Simulation summary

Y3GaSe2 [Immm], -2% biaxial strain in the (001) plane | HSE06 | volume: 23.9 A^3/atom
MgSnAs2 [No. 33] | r2SCAN+D3(BJ) | volume: 27.2 A^3/atom
Ta4Pd5Pt [Cmmm] | PET-OMat-S (machine-learned potential) | volume: 16.2 A^3/atom
Si7C [No. 38], biaxially strained by -1% in the (010) plane | r2SCAN | volume: 17.2 A^3/atom
wurtzite MgTe, at 4 gigapascals | sX-LDA | volume: 29.2 A^3/atom [experimental value: MgTe (P63mc) at ambient pressure: volume 32.42 Å³/atom (diffraction)]
B4P3Sb [No. 156] | GFN1-xTB (tight binding) | volume: 13.1 A^3/atom
CdB2O4 [Cccm] | r2SCAN+D3(BJ) | volume: 9.3 A^3/atom
Sr5MgSe5S [No. 8] | PBEsol | volume: 27.7 A^3/atom